1. Ge₂N₂O (Cmc2₁), (0 1 0) facet, 11.7-Å-thick slab: HSE06@PBE calculated band gap 3.01 eV
2. K₃P (P6₃/mmc), (0001) facet, 19.4-Å-thick slab: LDA calculated band gap 0.27 eV
3. NaC (I4₁/acd): PBEsol calculated band gap 3.26 eV
4. GaSe (P63/mmc), (11-20) surface, 9.6 Å film: PBEsol calculated band gap 0.00 eV [experimental value: bulk GaSe (phase not stated): band gap 2.05 eV (298 K)]
5. SnBi, (100) film, about 9 Å thick: PBE calculated band gap 0.00 eV
6. AlBNP (P3m1): rev-vdW-DF2 calculated band gap 1.41 eV
7. Mo₂WS₃Se₃, freestanding sheet: HSEsol calculated band gap 2.14 eV
8. Sc₂BiSbSe₄Te₂ (Cm): LDA calculated band gap 0.45 eV
9. FeCu₃Co₄Mn₄Ni₄ (I4mm): PBE calculated band gap 0.00 eV
10. wurtzite CdTe (P63mc): PBE0@PBE calculated band gap 2.03 eV [experimental value: CdTe (P63mc): band gap 1.47 eV (film, UV-Vis absorption)]
11. AlSe (C2/m), freestanding sheet, 2-layer slab: r²SCAN+D3(BJ) calculated band gap 1.78 eV
12. brookite TiO₂ (Pbca), (0 1 0) facet, 4.6-Å-thick slab: LDA calculated band gap 3.31 eV [experimental value: bulk TiO2 (brookite, Pbca): band gap 3.0 eV]
13. Ta2MoCN2 (Pm): PBEsol calculated band gap 0.00 eV
14. CoNiSi₄ (R3̄m), (112̄0) facet, 7.6-Å-thick slab: PBE calculated band gap 0.00 eV
15. HfZr₅N₆O₃ (Cm): PBE calculated band gap 1.65 eV
16. IrPtAl₃ (P3m1): LDA calculated band gap 0.00 eV